Q: What does HLE17 give for Sr2SnI6 (R-3m)?
A: The computed lowest direct bandgap is 2.821 eV.

Task: estimate the HSE06 hybrid DFT result for ZrSn3SSe7 (Cm).
Answer: computed lowest direct bandgap 0.877 eV

Task: estimate the mTASK result for a free-standing 2D crystal of ScGeBiTe4 (+1% biaxial strain in its plane).
Answer: computed lowest direct bandgap 1.266 eV

Q: What does GW (G0W0 from PBE) give for Ca3Ga2O6 (I4/mmm) (+1% uniaxial strain along [100])?
A: The computed lowest direct bandgap is 3.976 eV and the median energy of optical excitations is 10.22 eV.

Q: What does DFT-LDA give for Li6PO5I (F-43m) (+2% biaxial strain in the (001) plane)?
A: The computed lowest direct bandgap is 5.136 eV.

Q: What does mTASK give for AgPbOBr (P4/nmm) (at 2 GPa)?
A: The computed lowest direct bandgap is 1.606 eV.

Task: estimate the HSE06 hybrid DFT result for beta-MgMoO4 (C2/m) (+1.5% uniaxial strain along [100]).
Answer: computed lowest direct bandgap 5.367 eV, ΔE vs. the undeformed cell 0.945 meV atom⁻¹ and stress along the uniaxial loading direction (positive for tension) 1.653 GPa
In the lab, MgMoO4 (C2/m) shows an optical gap of 4.97 eV (the energy at which the edge's Urbach tails converge, from 100 to 500 K, by optical absorption, on a single crystal).

Q: What does evGW0@r2SCAN give for B-Ta2O5 (+1% biaxial strain in the (001) plane)?
A: The computed lowest direct bandgap is 5.065 eV.
In the lab, unstrained Ta2O5 (Amm2) shows a band gap of 4.0 eV (powder, diffuse reflectance).

Q: What does optB88-vdW give for C20H17ClN2O4 (P1)?
A: The computed lowest direct bandgap is 3.298 eV.

Q: What does PBE0 give for CaSc2O4 (Pnma) (+4.5% uniaxial strain along [010], other dimensions held)?
A: The computed lowest direct bandgap is 5.941 eV.

Q: What does HSE06+D3(BJ) give for HfZrSe2Te2 (P-3m1) (+1% biaxial strain in the (0001) plane, other dimensions held)?
A: The computed lowest direct bandgap is 1.007 eV.

Q: What does evGW0@r2SCAN give for Ca3Mg6BiSb2As3 (P31m)?
A: The computed lowest direct bandgap is 1.950 eV.

Task: estimate the HSE06 hybrid DFT result for Cu2SO3 (P2_1/c) (-1.6% biaxial strain in the (010) plane).
Answer: computed lowest direct bandgap 3.313 eV and median energy of optical excitations 8.345 eV

Task: estimate the mBJ result for Sn3GeO8 (Pmmm) (+1% biaxial strain in the (010) plane).
Answer: computed lowest direct bandgap 2.290 eV

Task: estimate the HSE12s result for Au2ScAsSe4 (I-4).
Answer: computed lowest direct bandgap 1.410 eV

Q: What does M06-SX give for TlVF8 (Amm2) (+2% uniaxial strain along [001])?
A: The computed lowest direct bandgap is 4.735 eV.